Cs2LiIr(CN)6 (Fm-3m): theory against experiment

Volume. Calculations give 19.24 Å³/atom with r2SCAN meta-GGA, 18.78 Å³/atom with r2SCAN+rVV10, 17.91 Å³/atom with DFT-LDA, 19.79 Å³/atom with MACE-MPA-0 (machine-learned potential) and 19.06 Å³/atom with DFT (PBEsol). Experiment gives 19.25 Å³/atom (diffraction).

Lattice constant a. Calculations give 10.68 Å with DFT (PBEsol). Measurements give 10.72 Å (diffraction).